Simulation summary

1. Na2CdS2O8 in C2/c, no. 15: r2SCAN volume per atom 12 Å³ per atom [measured: volume = 12.52 Å³/atom (294 K, diffraction)]
2. OsPaCo2O8 in Cmmm, no. 65: r2SCAN+U volume per atom 12 Å³ per atom
3. Ga3AgSc2 in Pmm2, no. 25: r2SCAN volume per atom 18 Å³ per atom
4. Bi2La6PTe3 in C2/m, no. 12: r2SCAN+rVV10 volume per atom 34 Å³ per atom
5. Pt2Rh6Ta in C2/m, no. 12: r2SCAN volume per atom 14 Å³ per atom
6. Ca4PdGa3 in Pmm2: r2SCAN volume per atom 26 Å³ per atom
7. MgZr3O in Cmcm: r2SCAN volume per atom 19 Å³ per atom
8. Mg2Au4Zn3 in C2/m: r2SCAN volume per atom 16 Å³ per atom
9. Zn3TaZr4 in P4/mmm, no. 123: r2SCAN volume per atom 19 Å³ per atom
10. CrSbSe3 in P21/m: r2SCAN+rVV10 volume per atom 24 Å³ per atom
11. C8H5CoKO5 in C2/c, no. 15: r2SCAN+rVV10 volume per atom 11 Å³ per atom
12. C8H6ClNO2 in P2_12_12_1, no. 19: r2SCAN+rVV10 volume per atom 10 Å³ per atom